Computed values

[DFT (r2SCAN)] Sr7V2H2O9 in No. 71: volume = 14.3 A^3/atom
[r2SCAN+rVV10] GdO(OH) in No. 160: volume = 13.2 A^3/atom
[DFT (r2SCAN)] LiRh2As in No. 225: volume = 12.7 A^3/atom
[r2SCAN+rVV10] NaUO3(OH) in No. 160: volume = 11.2 A^3/atom
[hybrid DFT (HSE06)] CsBiF6 in R-3: volume = 20.5 A^3/atom [experiment: volume 18.78 Å³/atom (diffraction)]
[DFT (r2SCAN)] Li2ZnSn in No. 225: volume = 16.7 A^3/atom [experiment: volume 18.38 Å³/atom (diffraction)]
[DFT (PBE)] CaAu2O4 in No. 88: volume = 13.5 A^3/atom [experiment: volume 12.86 Å³/atom (diffraction)]
[DFT (PBE)] NaBa2IO6 in No. 4: volume = 16.7 A^3/atom
[r2SCAN+rVV10] LuHfNbO6 in No. 2: volume = 11.9 A^3/atom
[r2SCAN+rVV10] Ba2Ni3Sb4 in No. 72: volume = 24.7 A^3/atom
[DFT (r2SCAN)] KH2AsO4 in Fdd2: volume = 13.1 A^3/atom
[DFT (r2SCAN)] Ce2CoCu3Si4 in No. 134: volume = 16.2 A^3/atom
[DFT (r2SCAN)] IrBi2 in No. 14: volume = 25.1 A^3/atom
[DFT (r2SCAN)] Na2HgCl4 in No. 74: volume = 25.4 A^3/atom
[DFT (PBE)] TaBi in No. 164: volume = 29.2 A^3/atom
[DFT (r2SCAN)] Y2Co15Ni2 in No. 12: volume = 12.6 A^3/atom